Calculated properties

formula & space group & system & method & remark & volume per atom [Å3/atom] & observed \\
\hline
MgLaAgSn$_2$ & I$\bar{4}$m2 & - & optB88-vdW & - & 26 & - \\
ZrTiNi$_2$Si$_2$ & R3m & - & DFT-r2SCAN & - & 15 & - \\
Ta$_8$Nb$_2$CrMo & I4/mmm & - & SevenNet-0 (machine-learned potential) & - & 18 & - \\
Ti$_2$PtNiSi$_2$ & R3m & - & mBEEF & - & 15 & - \\
VPd$_6$In & P4/mmm & under an applied pressure of 10 GPa & MACE-MPA-0 (machine-learned potential) & - & 15 & - \\
AlCo$_5$Ni$_4$ & P3m1 & - & DFT-PBEsol & - & 11 & - \\
TaIn$_2$O$_4$ & Imma & - & SevenNet-0 (machine-learned potential) & doubtful: it relaxed to a cell whose proportions differ from the given one's by over 8% & 17 & - \\
BaIrO2 & Cmcm & - & DFT-r2SCAN & - & 17 & - \\
NiPd$_3$InBi & P3m1 & - & DFT-r2SCAN & - & 17 & - \\
Mg7Tl & P-6m2 & - & DFT-r2SCAN & - & 23 & - \\
Ta$_2$Sn$_3$S$_6$Se$_4$ & P3m1 & under an applied pressure of 1 GPa & rev-vdW-DF2 & - & 22 & - \\
Ca$_4$Ni$_4$Si$_3$Ge & R3 & - & DFT-HSE06 & - & 19 & - \\
Zr4TaC5 & I4/m & - & DFT-r2SCAN & - & 13 & - \\
Sr$_4$Au$_6$AlGa & Fmm2 & - & DFT-HSE06 & - & 26 & - \\
Ag2ZnSiSe2Te2 & C2 & - & DFT-PBEsol & - & 26 & - \\
V$_4$Mn & I4/m & - & MACE-MPA-0 (machine-learned potential) & - & 13 & - \\
Zr3Ga4 & Immm & +0.5% biaxial strain in the (001) plane & DFT-r2SCAN & - & 19 & - \\
HfZr$_2$TaSe$_8$ & P2/m & uniaxial strain ε = +2.4% along [100] & optB88-vdW & - & 25 & - \\
CaMoMnP2 & I-4m2 & - & DFT-r2SCAN & doubtful: it relaxed to a cell whose proportions differ from the given one's by over 8% & 18 & - \\
V$_3$Te$_2$Se$_4$ & Cm & uniaxial strain ε = -1% along [010] & r2SCAN+D3(BJ) & - & 21 & - \\
wolframite-type MnMoO4 & P2/c & - & SevenNet-l3i5 (machine-learned potential) & not the ground state & 12 & MnMoO4 (C2/m): volume = 14.23 Å³/atom (diffraction) \\
B2 TiPt & Pm-3m & - & DFT-PBEsol & - & 15 & volume = 16.26 Å³/atom (diffraction) \\
CsPrS2 & R-3m & - & BEEF-vdW & - & 32 & - \\
calcium metatantalate & P4/mmm & - & DFT-HSE06 & - & 13 & CaTa2O6 (Pnma): volume = 12.41 Å³/atom (diffraction) \\